Computed values

Compound, Space group, System, Theory, Remark, Result, observed
ordered Hf0.5Ti0.5O2, "P21/m, monoclinic", "neutral Hf-site vacancy, vs. pure elements, 24 atoms/cell", PBE, -, E_f 15.5 eV, -
Nb3V2N5, "Amm2, orthorhombic", -, PBEsol, -, mean atomic volume 10 Å^3/atom, -
PtSiCSn, "R3m, rhombohedral", "As replacing Sn (3-fold site), dopant: As, 12.5%", LDA, -, density of states within about 0.4 eV of the Fermi energy 0.251 states/eV per atom, -
TiCrH, "Amm2, orthorhombic", -, MACE-MPA-0 (machine-learned potential), without LO-TO splitting, highest Γ-point phonon frequency 1589 cm-1, -
KSbS2, "C2/c, monoclinic", "(001) facet, 11.9 Å thin film", PBEsol, -, E_vac − E_CBM 3.6 eV, -
Ga2AlSb3, "Imm2, orthorhombic", "(100) facet, 8.7 Å thin film", optB88-vdW, -, E_vac − E_CBM 3.9 eV, -
ordered Sc0.5Al0.5N, "P-3m1, trigonal", "Sn replacing Sc (site 1 of 2), 1/12 substitution", r2SCAN, -, energy of substitution 5.6 eV, -
ordered Mg0.5Zn0.5Te, "P3m1, trigonal", "(11-20) facet, 8.8 Å thin film", PBE+D3, -, E_vac − E_CBM 3.1 eV, -
24R-SiC, -, "B replacing Si (site 4 of 8), dopant: B, 4.17%", PBE, -, calculated width of the largest electronic gap close to E_F 1.398 eV; calculated electronic gap between occupied and empty levels 0.000 eV, "undoped SiC (24-layer polytype, R3m): band gap 2.73 eV (the lowest indirect exciton gap, at an unstated temperature)"
MoCoSi, F-43m, -, PBE, -, density of states within about 0.2 eV of the Fermi energy 1.261 states/eV per atom; mean magnitude of the group velocity on the Fermi surface 1.820 10⁵ m/s; spin polarisation near the Fermi level 53.21 %; highest spin magnetic moment among all atomic sites 0.347 Bohr magnetons; G_VRH 82.03 GPa; isotropic Young's modulus in the Voigt–Reuss–Hill (VRH) scheme 217.2 GPa, -
Sc5InN6, "C2/m, monoclinic", -, LDA, -, hole effective mass (harmonic mean over directions) 0.566 m_0, -
Zr2NbN3, "P-3m1, trigonal", "(10-10) facet, 11.1 Å thin film", PBE, -, density of states within about 0.2 eV of the Fermi energy 0.465 states/eV per atom, -
Ta2O5, "Cmmm, orthorhombic", "(100) facet, 7.7 Å thin film", PBE, -, surface energy per unit area 0.6 J m-2, -
Hf8N5, "P-4m2, tetragonal", "neutral N-site vacancy (site 1 of 4), supercell of 26 atoms", PBEsol, -, density of states within about 0.4 eV of the Fermi energy 0.518 states/eV per atom, -
PbSiGe2, R3m, -, PBEsol, -, a 4.166 angstrom; unit cell dimension c 20.76 angstrom, -
ZrSn3S8, R-3m, "Sb substituting for S (next to 2 Sn and 1 Zr), 3.12% Sb", HSEsol, "doubtful: the k-mesh, or the interpolation on it, may be too coarse", calculated width of the largest electronic gap close to E_F 0.399 eV; calculated electronic gap between occupied and empty levels 0.249 eV; net spin magnetisation per cell 1 Bohr magnetons; highest spin magnetic moment among all atomic sites 0.382 Bohr magnetons, -
polar orthorhombic HfO2, "Pca21, orthorhombic", "(100) facet, 5.2 Å thin film", PBEsol, -, ionization energy 7.4 eV, -
CrSi, P213, "(001) surface, 11.4 Å film", r2SCAN, doubtful: it includes the strain energy of another functional's geometry, surface energy per unit area 2.3 J m-2, -
ordered W0.5Mo0.5Te2, -, "Bi replacing Mo in a sheet, 1/6 substitution", PBE, -, a 3.534 angstrom; unit-cell parameter b 6.455 angstrom; thickness between the outermost atoms 4.207 angstrom; avg. dopant–NN distance (8 neighbors) 3.155 angstrom; change in the in-plane area per atom 3.128 %, -
AgTaO3, "R-3c, rhombohedral", "(11-20) facet, 5.5 Å thin film", PBEsol, -, surface energy per unit area 0.8 J m-2, -
B2NAs, "C2/m, monoclinic", "(010) facet, 3.9 Å thin film", PBE+D3(BJ), -, electron work function 4.6 eV, -
α-PbO2-type SnO2, Pbcn, "(100) surface, 9.5 Å film", HSE06@PBE, -, calculated electronic band gap 2.7 eV, "SnO2 (Pbcn): band gap 3.79 eV (film, (100) face, optical transmittance)"
zinc-blende AlP, F-43m, -, PBE, -, a 5.512 angstrom; ρ 2.299 g cm⁻³; average nearest-neighbor distance 2.387 angstrom; Al–neighbour distance averaged over the 4 closest atoms 2.387 angstrom, "a = 5.46 Å (300 K), density 2.4 g/cm³ (cubic, 300 K)"
LiYGa4, P-6m2, "(11-20) surface, 6.5 Å film", PBE, -, density of states within about 0.2 eV of the Fermi energy 0.624 states/eV per atom, -